First-principles data

Within DFT (PBEsol), Zn$_{7}$SSe$_{6}$ (Imm2) (+1.2% uniaxial strain along [100]) is found to have a lattice constant a of 4.007 Å, a lattice constant b of 27.73 Å, a lattice constant c of 5.552 Å, a density of 5.188 g/cm³, a mean distance to the nearest neighbour of 2.409 Å and a shortest distance from S to its first shell of neighbours of 2.332 Å.

Within rev-vdW-DF2, Li$_{2}$MgTl (Fm$\bar{3}$m) is found to have a formation energy of -0.2 eV/atom.

InAg3O2 (Cmce) was studied in DFT (PBEsol) (remark: doubtful), where its lattice constant c equals 9.113 Å.

IrPtSi$_{2}$ (Pmn2$_{1}$) was studied in DFT (r2SCAN), where its lattice constant a equals 3.549 Å, its lattice constant b equals 5.449 Å, its lattice constant c equals 6.052 Å, its density equals 12.59 g/cm³ and its mean distance to the nearest neighbour equals 2.403 Å.

Cu$_{8}$O$_{3}$S (P$\bar{4}$2m) (-2% uniaxial strain along [110]) was studied in DFT (PBEsol), where its lattice constant a equals 4.337 Å, its lattice constant c equals 8.945 Å, its density equals 5.813 g/cm³, its mean distance to the nearest neighbour equals 1.857 Å, its shortest distance from Cu to its first shell of neighbours equals 1.828 Å and its longest distance from Cu to its first shell of neighbours equals 1.843 Å.

Ta3CN2 (Amm2) (+0.75% uniaxial strain along [010]) was studied in DFT (PBEsol), where its volume equals 11 Å³/atom.

Experiment gives BaBrI (Pnma) a band gap of 5.58 eV (measured exciton peak). Within PBE+D3, BaBrI (F$\bar{4}$3m) is found to have a calculated band gap of 4.1 eV.

Within DFT (PBEsol), FeRh$_{2}$Pd (P4mm) (on the lattice of FeCo2Pd) is found to have a net magnetic moment of 0.6 μB/atom.

Within DFT (PBEsol), Pt$_{2}$LiIn (P4/mmm) is found to have a density of states within about 0.2 eV of the Fermi level of 0.305 states/eV per atom, a mean Fermi velocity of 8.068 10⁵ m/s, a shear modulus (Hill average) of 63.86 GPa, a Young's modulus (Hill average) of 168.1 GPa, an elastic constant C11 of 214.4 GPa and an elastic constant C12 of 124.2 GPa.

WVS3Se (P3m1, #156) was studied in rVV10, where its density of states within about 0.2 eV of the Fermi level equals 0.241 states/eV per atom, its spin polarisation near the Fermi level equals -34.62 % and its largest spin moment on one atom equals 0.758 μB.

Within DFT (PBE), MoRu$_{3}$ (P6$_{3}$/mmc) (-1.5% biaxial strain in the (0001) plane) is found to have a calculated band gap of 0.0 eV.

monoclinic hafnium oxide (P2$_{1}$/c) (+5.4% shear strain between [001] and [010]) was studied in optB88-vdW (remark: doubtful), where its hole mass (harmonic mean over directions) equals 2.336 m_e.